Calculated properties

AlAuTi in #216 was studied in BEEF-vdW, where its E_form equals -0.3 eV per atom. Within PBEsol, Pb3Se4 in Pbam (remark: doubtful: it relaxed to a cell whose proportions differ from the given one's by over 8%) is found to have a frequency of the lowest Γ-point optical mode (negative values denote imaginary frequencies) of 21.74 cm^-1. Within mBEEF, YIn2ScN4 in #160 is found to have a V/N of 13 Å³/atom. Hf2TiN3 in Immm was studied in LDA (remark: doubtful: it includes the strain energy of another functional's geometry), where its E_form equals -2.2 eV per atom. GaIn3BNP4 in #8 was studied in HSE06, where its nearest-neighbor distance averaged over Ga atoms equals 2.040 Å and its nearest-neighbor distance averaged over In atoms equals 2.407 Å. Within rVV10, IBr in P21/c (at 4 GPa) is found to have a frequency of the lowest Γ-point optical mode (negative values denote imaginary frequencies) of 27.75 cm^-1. Zr2VSe2S4 in #12 was studied in rVV10, where its density of states within about 0.4 eV of the Fermi energy equals 0.465 states/eV per atom, its spin polarization P close to the Fermi level equals 78.48 %, its isotropic shear modulus μ (Hill approximation) equals 21.95 GPa, its Young's modulus (Voigt–Reuss–Hill average) equals 55.34 GPa, its highest zone-center phonon frequency of the computed cell equals 312.3 cm^-1 and its maximum local spin moment equals 1.102 Bohr magnetons. Ca2ReNi2 in C2/m was studied in PET-OMat-S (machine-learned potential), where its isotropic shear modulus μ (Hill approximation) equals 40.15 GPa, its Young's modulus (Voigt–Reuss–Hill average) equals 102.1 GPa, its highest zone-center phonon frequency of the computed cell equals 244.2 cm^-1, its Poisson's ratio from the Hill-averaged bulk and shear moduli equals 0.271, its longitudinal sound velocity vl (polycrystalline) equals 4.395 km/s and its vt (polycrystal) equals 2.463 km/s. Zr2N2O in #139 (+0.8% biaxial strain in the (001) plane) was studied in r²SCAN, where its V/N equals 18 Å³/atom. Within EAM (force field), AuNi7 in #225 is found to have a longitudinal sound velocity vl (polycrystalline) of 4.907 km/s, a vt (polycrystal) of 2.531 km/s and a Debye temperature derived from elastic moduli of 372.3 K. Within CAM-B3LYP, SnPb2S2Te in #164 (at 4 GPa) is found to have a computed band-gap energy of 2.5 eV. ordered SbSeI0.75Cl0.25 in #8 was studied in PET-OMat-S+D3(BJ) (machine-learned potential), where its E_form equals -0.5 eV per atom. Within HSE12+SOC, Sr2HfAlO6 in Fm-3m is found to have a V/N of 12 Å³/atom. Experimentally, unstrained PdTe (P63/mmc) has a volume of 21.17 Å³/atom (diffraction). kotulskite (PdTe) in #194 (+1.2% uniaxial strain along [1-100]) was studied in PBEsol, where its V/N equals 21 Å³/atom. Within HSE06, Lu2YMgO in #123 (remark: doubtful: it includes the strain energy of another functional's geometry) is found to have an E_form of -1.2 eV per atom. Pb3CdS3Se in #160 was studied in PET-MAD-S 1.6 (machine-learned potential), where its E_form equals -0.7 eV per atom. SnCaAg2S4 in #121 was studied in r²SCAN, where its E_form equals -0.8 eV per atom. Within r²SCAN, YCd2SbO6 in R3 is found to have an electron band mass of 0.30 m_e. Within r²SCAN, Al3BAs4 in #160 is found to have a computed direct band gap of 0.661 eV. SnAs2O6F2 in #164 was studied in HSE06+D3 (remark: doubtful: two programs disagree under rVV10), where its computed band-gap energy equals 4.2 eV. Within PBEsol, Ti4N3 in #65 is found to have a frequency of the lowest Γ-point optical mode (negative values denote imaginary frequencies) of 231.2 cm^-1. ZnPtAgTa in #119 was studied in PBEsol, where its density of states within about 0.2 eV of the Fermi energy equals 0.299 states/eV per atom, its ⟨vF⟩ equals 2.814 10⁵ m/s, its isotropic shear modulus μ (Hill approximation) equals 40.61 GPa, its Young's modulus (Voigt–Reuss–Hill average) equals 114.0 GPa, its c11 equals 251.6 GPa and its c12 equals 136.7 GPa. Within HSE06+D3(BJ), SnTiS2Se2 in #164 is found to have an electron band mass of 0.64 m_e. Within TASK, K2BaMgP2 in P-4m2 is found to have a hole eff. mass (directional harmonic avg.) of 3.544 m_e.